DFT results

Compound & Space group & System & lab value & Method & Calculated band gap [eV] \\
\hline
(010) Bi$_{3}$SeS$_{3}$ surface & No. 11 & d$_{slab}$ = 7.7 Å & - & DFT-HSE06 & 0.9 \\
(010) Ti$_{3}$ZnAl surface & No. 63 & d$_{slab}$ = 10.3 Å & - & DFT (LDA) & 0.0 \\
kullerudite (nickel diselenide) & - & (100) surface, d$_{slab}$ = 12.1 Å & - & r2SCAN+rVV10 & 0.0 \\
BaPb3 & R-3m & (0001) surface, 22.6 Å film & bulk BaPb3 (R-3m): band gap = 0 eV (a metal, no gap) & DFT-PBEsol & 0.0 \\
LaTaGe & - & (100) film, about 8 Å thick (on the ordered crystal's own axes) & - & HISS & 0.0 \\
BiSb$_{2}$Te$_{4}$ & No. 166 & 2D slab, thickness of 2 layers & - & BEEF-vdW & 0.0 \\
MgCu$_{2}$Se$_{2}$ & - & (11$\bar{2}$0)-oriented film, approximately 8 Å thick, indexed in the ordered unit cell, with S on the outermost Se sites & - & HSE12 & 2.3 \\
(101) Y$_{3}$CuZn$_{2}$ surface & No. 123 & d$_{slab}$ = 13.2 Å & - & DFT (LDA) & 0.0 \\